| Crystal | Symmetry | System | Functional | Remark | Result | experimental value |
|---|---|---|---|---|---|---|
| hcp Al | P6₃/mmc, hexagonal | - | GGA-PBE | - | bulk modulus 75 GPa | Al (Fm-3m): bulk modulus = 70 GPa (approximate) |
| WMo7N8 | P3m1 | - | GGA-PBEsol | - | volume 9.9 Å³/atom | - |
| Zr2TiSe6 | P-3m1 | - | r²SCAN | - | density of states within about 0.2 eV of the Fermi level 0.369 states/eV per atom | - |
| hexagonal Lu₃CuS₃Te₂ | P-62m, hexagonal | -3% biaxial strain parallel to (10-10) | MACE-MPA-0 (machine-learned potential) | - | volume 35.3 Å³/atom | - |
| trigonal MgSc₂HfO₆ (magnesium scandium hafnium oxide) | P-3m1, trigonal | - | GGA-PBEsol | - | formation energy -3.22 eV/atom | - |
| monoclinic PbSi₇C₈ | Pm, monoclinic | - | r²SCAN | - | mean distance from the Pb site to its 4 nearest neighbours 2.149 Å | - |
| orthorhombic ScPb₂NbO₆ (scandium lead niobium oxide) | Pmm2, orthorhombic | under biaxial strain of -3% in the (010) plane, other dimensions fixed | GGA-PBE | - | hole mass (harmonic mean over directions) 0.436 m_e | - |
| NiWO4 | P2/c | spins ferromagnetic | r²SCAN | - | formation energy -2.00 eV/atom | NiWO4 (P2/c): formation enthalpy = -270.9 kcal/mol, or -1.958 eV/atom (298 K) |
| alpha-Ge | - | - | DFT-LDA | without LO-TO splitting | highest zone-center phonon frequency 289 cm-1 | highest zone-centre phonon = 300.5 cm⁻¹ (diamond cubic, 300 K, micro-Raman spectroscopy) |
| tetragonal Ag-Au-Sn compound AgAuSn | I4/mmm, tetragonal | - | MACE-MPA-0 (machine-learned potential) | without LO-TO splitting | highest zone-center phonon frequency 124 cm-1 | - |
| orthorhombic Ta₂NbN₃ (tantalum niobium nitride) | Pmc2₁, orthorhombic | +1% biaxial strain parallel to (100) | GGA-PBE | - | volume 11.7 Å³/atom | - |
| trigonal ordered Mg₀.₅Zn₀.₅Te | P3m1, trigonal | - | GGA-PBE | - | formation energy -0.65 eV/atom | - |
| BaSrTi2O6 | P4/mmm | -1.5% uniaxial strain along [001] | GGA-PBEsol | - | calculated band gap 1.73 eV | Ba0.5Sr0.5TiO3 (alloy, Pm-3m): optical gap = 3.05 eV (film, spin-coated at 5500 rpm on Si(100), annealed 850 C, reflectance Tauc plot) |
| PtSnTa2Se8 | P3m1 | - | r²SCAN | doubtful: it includes the strain energy of another functional's geometry | formation energy -0.63 eV/atom | - |
| rhombohedral Lu₄ScGaAl₂O₁₂ | R3, rhombohedral | - | GGA-PBEsol | - | lattice constant a 5.318 Å; lattice constant c 28.01 Å; density 7.701 g/cm³; mean distance to the nearest neighbour 1.999 Å; shortest distance from O to its first shell of neighbours 1.937 Å; longest distance from O to its first shell of neighbours 2.301 Å | - |
| tetragonal PbZnTe₂ (lead zinc telluride) | P-4m2, tetragonal | at the lattice parameters of CdZnTe₂ | DFT-LDA | - | lowest optical phonon at the zone centre (negative if imaginary) -40.21 cm⁻¹ | - |
| Al5P3As2 | R3m | +2% uniaxial strain along [0001], other dimensions held | GGA-PBE | - | energy relative to the unstrained cell 4.058 meV/atom; uniaxial stress, positive in tension 2.934 GPa | - |
| Sc2AlP3 | P-6m2 | - | DFT-LDA | - | density of states within about 0.2 eV of the Fermi level 0.190 states/eV per atom | - |
| KLaRu2O6 | I-42m | - | MACE-MPA-0 (machine-learned potential) | - | formation energy -1.82 eV/atom | - |
| NbCrMo | P3m1 | - | GGA-PBEsol | - | calculated band gap 0.00 eV | - |
| rhombohedral InGaO₃ (indium gallium oxide) | R3c, rhombohedral | - | PBE+D4 | - | calculated smallest direct gap 1.784 eV | InGaO3 (β-Ga2O3 type, C2/m): band gap = 3.3 eV (approximate) |
| monoclinic Pb₄S₂TeSe | Pm, monoclinic | - | HSE | - | calculated smallest direct gap 0.803 eV | - |
| ReW₃Se₆Te₂ | - | 2D sheet | r²SCAN | - | calculated band gap 0.00 eV | - |
| hexagonal Pd-Ga compound Pd₂Ga | P-62m, hexagonal | - | rev-vdW-DF2 | - | density of states within about 0.2 eV of the Fermi level 0.458 states/eV per atom | - |